Simulation summary

According to r2SCAN+rVV10, LaInBiSb (P21/m) has a volume of 30 A^3/atom.
According to HSE06, Hf3O8Pb (Pmmm) has a volume of 13 A^3/atom.
At the r2SCAN level, Ga3KP4Zn (P3m1) shows a volume of 21 A^3/atom.
At the r2SCAN level, MoN3Pr (I41) shows a volume of 15 A^3/atom.
At the rev-vdW-DF2 level, Ba3La2Te10 (I4/mmm) shows a volume of 35 A^3/atom.
According to r2SCAN, AgAuGa2Te4 (I-4) has a volume of 30 A^3/atom.
According to r2SCAN+U, BaCs4KNi6O12 (P-1) has a volume of 17 A^3/atom.
According to r2SCAN, Ba2H3I (P-3m1) has a volume of 24 A^3/atom.
According to revTPSS, Al3Ge5Mo4 (P1) has a volume of 15 A^3/atom.
According to r2SCAN+rVV10, Cs2H (Pbcn) has a volume of 47 A^3/atom.
According to HSE06, AlSbO4 (P2/c) has a volume of 10 A^3/atom.
According to r2SCAN, Gd2HfO5 (Cmcm) has a volume of 16 A^3/atom.
At the r2SCAN+rVV10 level, cubic indium mononitride shows a volume of 15 A^3/atom. Measurements on InN (P63mc) find a volume of 15.39 Å³/atom (diffraction).
At the HSE06 level, Cu2WSe4 (I-42m) shows a volume of 27 A^3/atom.
At the r2SCAN level, Ag6CaGe4Mg2O12 (C2/m) shows a volume of 13 A^3/atom.
According to r2SCAN, Sc2W3O12 (P213) has a volume of 19 A^3/atom. When Sc2W3O12 (Pbcn) is measured, the volume is 18.15 Å³/atom (350 K, diffraction).